Simulation summary

1. Sc2C (P-3m1), at 16 gigapascals: PBEsol (remark: doubtful: two programs disagree under PBEsol) Im(ñ) at 589 nm 1.955
2. TaCo2Ni (I-4m2), under +1.5% shear between [100] and [001]: r²SCAN average nearest-neighbor distance ⟨d_NN⟩ 2.560 Å, min. Ta–1NN distance 2.563 Å, maximum distance from Ta to its first-shell neighbors 2.599 Å
3. InAl4BN6 (Cm): r²SCAN density 4.189 g/cm3, average nearest-neighbor distance ⟨d_NN⟩ 1.797 Å, lattice parameter a 16.01 Å, cell length b 3.111 Å, lattice parameter c 5.351 Å, β (conventional cell) 109.1 °
4. W5Mn (Cmmm): PBEsol cell volume per atom 15.0 Å³/atom
5. As2S3 (P-1): r2SCAN+D3(BJ) (remark: doubtful) average electron effective mass 0.88 mₑ
6. La4Cu4As3P (Imm2), at 3 gigapascals: r²SCAN cell volume per atom 20.5 Å³/atom
7. IrCo3Ni2 (Amm2): r²SCAN E_form 0.00 eV/atom
8. HfMnCoPt (Pmmm): PBEsol isotropic Young's modulus in the Voigt–Reuss–Hill (VRH) scheme 223.2 GPa, polycrystalline Poisson's ratio ν (Hill average) 0.307, longitudinal sound speed in the polycrystalline material 4.657 km/s, v_t (polycrystal) 2.458 km/s, Debye temperature from elastic constants 336.9 K
9. ZrAl3-type Pd3In (I4/mmm), biaxially strained by -1% in the (110) plane: r²SCAN electronic density of states near the Fermi level (within about 0.2 eV) 0.345 states/eV per atom, energy relative to the unstrained structure 2.150 meV per atom, average in-plane normal stress (+ tensile, − compressive) -2.135 GPa
10. InTaO4 (C2): SCAN+rVV10 (remark: doubtful: it includes the strain energy of another functional's geometry) total energy with respect to the P2/c-ordered phase 42.30 meV per atom
11. SrLaFe2O5 (P4/mmm): PBEsol+SOC electronic density of states near the Fermi level (within about 0.2 eV) 0.453 states/eV per atom, largest single-site spin moment (m_max) 3.237 μB, maximum absolute site-resolved orbital moment m_orb 0.039 μB
12. Pb3MgS4 (P4/mmm), biaxially strained by +3% in the (001) plane: HLE16 hole effective mass (harmonic mean over directions) 0.259 mₑ
13. VMo2O8 (P-3m1): LDA computed energy gap 0.00 eV
14. laitakarite (Bi4Se3), -1.2% uniaxial deformation along [0001]: HSEsol computed energy gap 0.00 eV
15. Cd5SSeTe3 (R3m): r²SCAN hole effective mass (harmonic mean over directions) 0.233 mₑ
16. Ag (Im-3m), at 2.5 GPa: MACE-MPA-0 (machine-learned potential) cell volume per atom 17.7 Å³/atom [experiment: Ag (Fm-3m) at ambient pressure: volume = 16.87 Å³/atom (diffraction)]